With DFT (LDA), we obtain for orthorhombic Cu2Si (space group Immm, no. 71) (remark: without LO-TO splitting) a highest phonon wavenumber at q = 0 (without LO–TO splitting) of 302 cm^-1.
Calculations on BaInAl (space group I4/mmm) with PET-OMAD-S (machine-learned potential) (remark: without LO-TO splitting) yield a highest phonon wavenumber at q = 0 (without LO–TO splitting) of 203 cm^-1.
With DFT-r2SCAN, we obtain for trigonal ZrMo2SiC4 (space group P3m1, no. 156) (+1% biaxial strain in the (10-10) plane, other dimensions held) (remark: without LO-TO splitting) a highest phonon wavenumber at q = 0 (without LO–TO splitting) of 744 cm^-1.
Calculations on tetragonal MoPt2Ag (space group P4/mmm, no. 123) with EAM (force field) (remark: without LO-TO splitting) yield a highest phonon wavenumber at q = 0 (without LO–TO splitting) of 197 cm^-1.
Calculations on Y2NBi (space group P4/nmm) (+2% biaxial strain in the (110) plane) with DFT-HSE06 (remark: without LO-TO splitting) yield a highest phonon wavenumber at q = 0 (without LO–TO splitting) of 496 cm^-1.
With DFT-HSE06, we obtain for rhombohedral Ta3Mo2 (space group R-3m, no. 166) (remark: without LO-TO splitting) a highest phonon wavenumber at q = 0 (without LO–TO splitting) of 248 cm^-1.
Experiment gives unstrained FeGe (cubic B20, P213) a highest zone-centre phonon of 290 cm⁻¹ (single crystal, far-infrared reflectivity). Calculations on hexagonal FeGe (-3.6% uniaxial strain along [1-100], other dimensions held) with PET-OMat-S (machine-learned potential) (remark: without LO-TO splitting) yield a highest phonon wavenumber at q = 0 (without LO–TO splitting) of 349 cm^-1.
With DFT-PBEsol, we obtain for trigonal AgSnGaF6 (space group P3, no. 143) (+3% biaxial strain in the (0001) plane, other dimensions held) (remark: without LO-TO splitting) a highest phonon wavenumber at q = 0 (without LO–TO splitting) of 487 cm^-1.
Calculations on hexagonal Cr2ZnB (space group P6_3/mmc, no. 194) with DFT-r2SCAN (remark: without LO-TO splitting) yield a highest phonon wavenumber at q = 0 (without LO–TO splitting) of 753 cm^-1.
Calculations on cubic Ba2HfFeO6 (space group Fm-3m, no. 225) with BEEF-vdW (remark: without LO-TO splitting) yield a highest phonon wavenumber at q = 0 (without LO–TO splitting) of 692 cm^-1.
With DFT-PBEsol, we obtain for rhombohedral SrCa3Mg6Ga2 (space group R3m, no. 160) (remark: without LO-TO splitting) a highest phonon wavenumber at q = 0 (without LO–TO splitting) of 303 cm^-1.
Calculations on tetragonal NbIr2Cu (space group P4/mmm, no. 123) with DFT-PBEsol (remark: without LO-TO splitting) yield a highest phonon wavenumber at q = 0 (without LO–TO splitting) of 209 cm^-1.
With DFT-PBEsol, we obtain for CdPt5As (space group P4/mmm) (remark: without LO-TO splitting) a highest phonon wavenumber at q = 0 (without LO–TO splitting) of 236 cm^-1.
Calculations on orthorhombic CoPt2Cu (space group Pmmm, no. 47) with DFT-PBEsol (remark: without LO-TO splitting) yield a highest phonon wavenumber at q = 0 (without LO–TO splitting) of 234 cm^-1.
Calculations on trigonal YCuS2 (space group P3m1, no. 156) with PET-OMAD-S (machine-learned potential) (remark: without LO-TO splitting) yield a highest phonon wavenumber at q = 0 (without LO–TO splitting) of 343 cm^-1.
With HSE12, we obtain for tetragonal VW3 (space group P4/mmm, no. 123) (remark: without LO-TO splitting) a highest phonon wavenumber at q = 0 (without LO–TO splitting) of 311 cm^-1.